First-principles data

DFT-PBEsol run on niobium(II) sulfide (P-6m2, hexagonal) finished: bulk modulus B0 = 199 GPa
r2SCAN+D3(BJ) run on WRe2S5Te (P3m1, trigonal), same cell size and shape as WTa2S5Te finished: electronic DOS in a window of about ±0.2 eV centered on the Fermi energy = 0.548 states/eV per atom
DFT-r2SCAN run on TiCoGe (P-62m, hexagonal), -3.6% [11-20] uniaxial strain, lateral dimensions fixed (remark: without LO-TO splitting) finished: highest Γ-point phonon frequency = 342 cm-1
DFT (LDA) run on Ca2Rh3Sb (R-3m, rhombohedral) finished: electronic DOS in a window of about ±0.2 eV centered on the Fermi energy = 0.559 states/eV per atom
DFT-r2SCAN run on Ti4W5 (P-3m1, trigonal) finished: electronic DOS in a window of about ±0.2 eV centered on the Fermi energy = 1.176 states/eV per atom
DFT-r2SCAN run on PbRuTeO6 (P312, trigonal), P = 10 GPa finished: cell volume per atom = 13.0 Å³/atom
MACE-MPA-0 (machine-learned potential) run on Ba3Au2Zn2As4 (P-3m1, trigonal) (remark: without LO-TO splitting) finished: highest Γ-point phonon frequency = 178 cm-1
r2SCAN-L run on Ag2CuIn (P4/mmm, tetragonal) finished: electronic DOS in a window of about ±0.2 eV centered on the Fermi energy = 0.289 states/eV per atom, average vF = 11.61 10⁵ m/s
DFT-r2SCAN run on TaAu3 (I4/mmm, tetragonal) finished: volumetric mass density = 18.58 g/cm³, ⟨dNN⟩ = 2.845 Å, unit cell dimension a = 4.304 Å, lattice constant c = 7.446 Å, mean distance d_avg of the 12 nearest atoms from the Au site = 2.911 Å
PET-OMAD-S (machine-learned potential) run on Ca2AgY (P4mm, tetragonal) (remark: without LO-TO splitting) finished: highest Γ-point phonon frequency = 160 cm-1
DFT-r2SCAN run on Y2ZnAl (Fm-3m) finished: electron-phonon resistivity at 300 K = 30.0 μΩ·cm
DFT-r2SCAN run on InAsO4 (Cmcm) (remark: doubtful: two programs disagree under PBEsol) finished: average distance between As and its 4 nearest neighbours = 1.700 Å
DFT-HSE06 run on MgPt2Al (P4/mmm, tetragonal) finished: electronic DOS in a window of about ±0.2 eV centered on the Fermi energy = 0.187 states/eV per atom
rMS-RPBEl run on NaPbSeI (R3m) finished: average electron effective mass = 0.56 m0
PBEsol+SOC run on TiIr2Ga (Fm-3m, cubic), same cell size and shape as MnIr2Ga finished: electronic DOS in a window of about ±0.2 eV centered on the Fermi energy = 1.144 states/eV per atom
DFT-r2SCAN run on K2HfCl2I4 (C2/m), +2.4% uniaxial strain along [001], other dimensions held (remark: without LO-TO splitting) finished: highest Γ-point phonon frequency = 294 cm-1
DFT-HSE06 run on Zn2ScAl3O8 (R-3m, rhombohedral) finished: calculated band gap = 5.46 eV
PET-OMat-S (machine-learned potential) run on Sc4Mo4Sn3Ge (I4mm, tetragonal) finished: frequency of the lowest Γ-point optical mode (negative values denote imaginary frequencies) = 40.62 cm-1
DFT-PBEsol run on WNb2CN2 (Amm2) (remark: without LO-TO splitting) finished: highest Γ-point phonon frequency = 651 cm-1
rev-vdW-DF2 run on Pd3In (Pm-3m), +1.6% uniaxial strain along [110] finished: frequency of the lowest Γ-point optical mode (negative values denote imaginary frequencies) = 111.7 cm-1
DFT (LDA) run on Ca3BN3 (P4/mmm, tetragonal) finished: cell volume per atom = 13.9 Å³/atom; vs lab value: volume = 14.78 Å³/atom (diffraction)
optB88-vdW run on lanthanum mononitride (P63/mmc, hexagonal) finished: cell volume per atom = 21.5 Å³/atom; vs lab value: LaN (Fm-3m): volume = 18.30 Å³/atom (diffraction)
optB88-vdW run on WTi5C6 (P-6m2, hexagonal), same cell size and shape as WMo5C6 finished: electronic DOS in a window of about ±0.4 eV centered on the Fermi energy = 0.507 states/eV per atom
DFT-PBEsol run on Ca4AsSe2Cl (I4/mmm, tetragonal) (remark: doubtful) finished: reciprocal of the direction-averaged inverse hole effective mass = 0.510 m0
TM run on BaSrCa2P2O (I4mm, tetragonal), uniaxially strained by +1% along [001] finished: cell volume per atom = 24.6 Å³/atom
DFT-r2SCAN run on LaAuAl (Imm2), on the lattice of LaZnAl finished: electron-phonon resistivity at 300 K = 45.9 μΩ·cm
DFT-HSE06 run on Zr2Cd (I4/mmm) (remark: without LO-TO splitting) finished: highest Γ-point phonon frequency = 199 cm-1
DFT-PBEsol run on MgSc2Sn (P4/mmm, tetragonal) finished: C13 = 55.88 GPa, C33 = 97.42 GPa, C44 = 61.78 GPa, Poisson's ratio from the Hill-averaged bulk and shear moduli = 0.248, isotropic aggregate VP = 5.234 km/s, transverse sound velocity vt of the polycrystalline aggregate = 3.029 km/s
DFT-r2SCAN run on Mn2FeAl3 (P4/mmm, tetragonal) finished: electronic DOS in a window of about ±0.2 eV centered on the Fermi energy = 0.602 states/eV per atom, spin polarisation near the Fermi level = -36.33 %, highest spin moment of any atom = 3.127 μB
WC run on BaAu2Sn (R-3m, rhombohedral) finished: electronic DOS in a window of about ±0.2 eV centered on the Fermi energy = 0.451 states/eV per atom, average vF = 6.989 10⁵ m/s
PBEsol+DMFT run on RuPt2Li (P4/mmm, tetragonal) finished: highest long-lived on-site d-electron moment in the paramagnetic (PM) phase = 0.281 μB, largest equal-time local magnetic moment of any d shell = 1.603 μB, effective mass enhancement = 1.182
DFT-PBEsol run on VSeTe (C2/m, monoclinic) finished: cell volume per atom = 22.2 Å³/atom